First-principles data

When Ti4Mn (space group I4/m, no. 87) (on the lattice of Ti4Mo) is calculated with SevenNet-l3i5 (machine-learned potential) (remark: without LO-TO splitting), the maximum zone-center phonon frequency (no LO-TO splitting) is 230 cm⁻¹.
When Zn2SeTe (space group R-3m, no. 166) is calculated with PET-OMAD-S (machine-learned potential), the atomic volume is 20.4 Å³/atom.
When Ca2Cu (space group I4/mmm, no. 139) is calculated with SCAN, the average Fermi velocity is 4.416 10⁵ m/s.
When TiNbMoIr (space group F-43m) is calculated with DFT-r2SCAN, the mass density is 11.34 g/cm^3, the average nearest-neighbor distance is 2.733 Å, the a-axis lattice constant is 6.311 Å and the ⟨d_NN⟩ (Ir site, 8-fold coordination) is 2.733 Å.
When MgCO3 (magnesium carbonate) (space group P321, no. 150) is calculated with DFT-r2SCAN, the atomic volume is 9.4 Å³/atom. Experiment gives MgCO3 (R-3c) a volume of 9.31 Å³/atom (diffraction).
When Ga2AsBi (space group I-42d, no. 122) is calculated with PET-OMat-S (machine-learned potential), the elastic constant C44 is 36.12 GPa, the frequency of the highest optical mode at Γ in the computed cell is 229.0 cm⁻¹, the VRH Poisson's ratio is 0.238, the speed of sound (longitudinal, polycrystalline) is 3.600 km s⁻¹, the speed of sound (shear waves, polycrystal) is 2.111 km s⁻¹ and the θ_D from the mean sound velocity is 228.6 K.
When ScAgCuSi (space group F-43m, no. 216) (on the lattice of ScAgCuAl) is calculated with DFT-r2SCAN, the electronic density of states near the Fermi level (within about 0.2 eV) is 0.303 states/eV per atom, the average Fermi velocity is 7.667 10⁵ m/s, the isotropically averaged Drude plasma energy is 5.517 eV and the direction-averaged resistivity scaling figure of merit (ρ_0λ) is 13.03 10⁻¹⁶ Ω m².
We ran DFT-r2SCAN on CsKSb2O4 (space group C2, no. 5) (remark: doubtful) and found that its hole conductivity effective mass (directional harmonic mean) is 2.792 m0.
When CuC4N2H4Cl2 (space group C2/m) (at 3 GPa) is calculated with r2SCAN+D4, the magnetization M is 0.08 Bohr magnetons per atom.
When ZrCuAg (space group I4mm, no. 107) is calculated with r2SCAN+SOC, the enthalpy of formation is -0.05 eV atom⁻¹.
When Li12SbAs3 (space group Pm-3m, no. 221) is calculated with M08-SO, the calculated band gap E_g is 3.83 eV.
When Co2Sn3Pb (space group Fmm2, no. 42) (at 8 GPa) is calculated with DFT-r2SCAN, the electronic density of states near the Fermi level (within about 0.2 eV) is 0.439 states/eV per atom.